Crystal, Space group, Case, Theory, Remark, Result, experiment
rhombohedral SrCu₃, R3̄m, "(112̄0) face, 6.2 Å thin film", MACE-MPA-0 (machine-learned potential), -, surface energy γ 0.83 J/m^2, -
tetragonal Co₂ZnGe, P4/mmm, "(110) face, 8.0 Å thin film", v2-sregTM, -, electronic DOS in a window of about ±0.2 eV centered on the Fermi energy 0.791 states/eV per atom, -
triclinic bismuth tetratitanate, P1̄, "substitutional S impurity at the O site (site 5 of 6), substituted fraction x = 1/22", DFT-LDA, -, calculated widest band gap in the vicinity of the Fermi level 2.143 eV; calculated HOMO-LUMO gap 2.143 eV, "undoped Bi2Ti4O11 (monoclinic, C2/c): optical gap = 3.24 eV (powder, UV-Vis diffuse reflectance)"
tetragonal SrCa₅Mg₄, P4/mmm, -, r²SCAN+SOC, -, electronic DOS in a window of about ±0.4 eV centered on the Fermi energy 0.888 states/eV per atom, -
orthorhombic TiV₂Mn, Immm, "neutral Mn vacancy, periodic cell with 36 atoms", r2SCAN meta-GGA, -, average outward breathing displacement of the defect's nearest neighbours -0.061 Å; largest displacement of a host atom 0.078 Å, -
K2PbSeTe, P21/m, "neutral Pb vacancy, 40-atom cell, from the pure elements", MACE-MPA-0+D3(BJ) (machine-learned potential), -, defect formation energy 1.46 eV, -
half-Heusler VRuSb, -, "substitutional Ir impurity at the Ru site, substituted fraction x = 1/8", PET-OMat-S (machine-learned potential), -, substitution energy E_sub -0.52 eV, -
tetragonal YPt₂Cu, I4/mmm, -, r²SCAN+SOC, -, electronic DOS in a window of about ±0.4 eV centered on the Fermi energy 0.331 states/eV per atom, -
monoclinic CaCu₄Al₈, C2/m, "substitutional Sn impurity at the Al site (14-fold site), substituted fraction x = 1/16", r2SCAN meta-GGA, -, electronic DOS in a window of about ±0.4 eV centered on the Fermi energy 0.235 states/eV per atom, -
In2GeTe6, C2/c, "(100) surface, 12.4 Å film", HSE06 hybrid DFT, -, calculated minimum direct band gap 0.578 eV, -
monoclinic Ti₂AgAl₃, C2/m, "substitutional Cu impurity at the Ag site, substituted fraction x = 1/6", r2SCAN meta-GGA, -, substitution energy E_sub -0.30 eV, -
tetragonal YPt₉Ga₂, P4/mmm, -, TM, -, electronic DOS in a window of about ±0.4 eV centered on the Fermi energy 0.566 states/eV per atom, -
A15 V3Ir, Pm-3n, "Sb substituting for Ir, 1 in 8", optB88-vdW, -, electronic DOS in a window of about ±0.4 eV centered on the Fermi energy 0.904 states/eV per atom, -
trigonal Y₃As₂Bi, P3̄m1, "(101̄0) face, 7.2 Å thin film", r2SCAN meta-GGA, -, surface energy γ 1.61 J/m^2, -
trigonal NaGeBiTe₃, P3m1, -, HSE06 hybrid DFT, -, heat of formation -0.40 eV atom⁻¹, -
InGa₃Se₃S, -, "neutral S vacancy in a sheet, periodic cell with 48 atoms", DFT (PBEsol), -, conduction band minimum below the vacuum level 4.58 eV, -
orthorhombic Pd₂Cu₃Ga₈, Cmmm, "(010) face, 6.1 Å thin film", r²SCAN+SOC, -, vacuum work function 4.54 eV, -
tetragonal YbZn₁₁, I4₁/amd, "neutral antisite Yb on the Zn sublattice (site 2 of 3), 24-atom supercell, Yb-rich conditions", r²SCAN+SOC, doubtful: it includes the strain energy of another functional's geometry, defect formation energy 1.58 eV, -
orthorhombic K₃AuSn₄, Pmmn, "neutral Sn vacancy (site 2 of 2), relative to the pure elements, supercell of 32 atoms", DFT (PBEsol), -, defect formation energy 1.55 eV, -
tetragonal CaPd₁₂Sn₃, P4/mmm, -, r2SCAN meta-GGA, -, electronic DOS in a window of about ±0.4 eV centered on the Fermi energy 0.511 states/eV per atom, -
orthorhombic MnAl₆, -, "substitutional Au impurity at the Al site (site 1 of 3), substituted fraction x = 1/24", rMS-RPBEl, -, electronic DOS in a window of about ±0.4 eV centered on the Fermi energy 0.396 states/eV per atom, -
perovskite YGaO₃, -, "substitutional Sc impurity at the Y site, substituted fraction x = 1/8", HSE06 hybrid DFT, -, calculated widest band gap in the vicinity of the Fermi level 5.760 eV; calculated HOMO-LUMO gap 5.760 eV, -
triclinic Ga₅Al₂Sb₇, P1, "substitutional Si impurity at the Ga site (site 1 of 3), substituted fraction x = 1/10", DFT-LDA, doubtful: it includes the strain energy of another functional's geometry, substitution energy E_sub 1.32 eV, -
trigonal Sc₃Cu₃SiGe₂, P31m, -, vdW-DF-C09, -, electronic DOS in a window of about ±0.4 eV centered on the Fermi energy 0.237 states/eV per atom, -
Zn2TiO4, P4322, "Ga substituting for Zn (4-fold site), 1 in 8", DFT (PBEsol), doubtful, net spin magnetic moment per cell 0.132 μ_B; maximum local spin moment 0.045 μ_B, -
monoclinic Hf₃ZrIr₄Ni₄, Cm, -, r2SCAN meta-GGA, -, heat of formation -0.69 eV atom⁻¹, -
tetragonal lanthanum orthovanadate, -, "substitutional Sr impurity at the vanadium site, substituted fraction x = 1/6", HSE06 hybrid DFT, -, calculated HOMO-LUMO gap 1.940 eV; net spin magnetic moment per cell 3 μ_B; maximum local spin moment 0.934 μ_B, -
tetragonal MgScIr₄Ga₂, P4/mmm, "substitutional Sn impurity at the Ga site (site 2 of 2), with 12.5% tin", DFT (PBEsol), -, electronic DOS in a window of about ±0.4 eV centered on the Fermi energy 0.177 states/eV per atom, -
monoclinic Mg₂Cd₃Se₂Te₃, Cm, "(010) face, 6.7 Å thin film", DFT (PBEsol), -, calculated E_gap 1.84 eV, -
LaY3Si4, Cm, -, mBEEF, -, electronic DOS in a window of about ±0.4 eV centered on the Fermi energy 0.577 states/eV per atom, -
tetragonal BaMgPt₂Al, I4̄m2, "substitutional Pd impurity at the Pt site, substituted fraction x = 1/10", r2SCAN meta-GGA, -, electronic DOS in a window of about ±0.4 eV centered on the Fermi energy 0.433 states/eV per atom, -
trigonal SrRu₂O₆, P3̄1m, "(101̄1) face, 10.2 Å thin film", DFT (PBEsol), -, calculated E_gap 0.00 eV, "bulk SrRu2O6 (P-31m): band gap = 0.4 eV (single crystal, 10 K, Ru L3 RIXS)"